DFT results

r2SCAN meta-GGA run on Co2O3 (cobalt sesquioxide) in C2/m finished: net magnetization = 0.00 μB per atom
r2SCAN+rVV10 run on ζ-Ta4C3 finished: net magnetization = 0.00 μB per atom
r2SCAN meta-GGA run on InAcO3 in Pnma finished: net magnetization = 0.00 μB per atom
r2SCAN+rVV10 run on Ba3PbS4 in Pmmm finished: net magnetization = 0.00 μB per atom
r2SCAN+rVV10 run on Tl2ThCl6 in C2/c finished: net magnetization = 0.00 μB per atom
r2SCAN+D4 run on NO3Br (bromine nitrate) in P21 finished: net magnetization = 0.00 μB per atom
r2SCAN meta-GGA run on KTeF7 in Cmcm finished: net magnetization = 0.00 μB per atom
DFT (PBE) run on TaPt in P4/mmm finished: net magnetization = 0.00 μB per atom
DFT (PBE) run on Ruddlesden–Popper Cs3Cd2Cl7 finished: net magnetization = 0.00 μB per atom
r2SCAN meta-GGA run on V2O(PO4) in I41/amd finished: net magnetization = 0.62 μB per atom; vs lab value: VP0.5O2.5 (alloy, C2/c): saturation moment per atom 0.0675 μB (2 K, magnetisation)
r2SCAN+U run on CrPO4 (chromic phosphate) in Cmmm finished: net magnetization = 0.00 μB per atom
r2SCAN meta-GGA run on Tl2SiS3 in P-1 finished: net magnetization = 0.00 μB per atom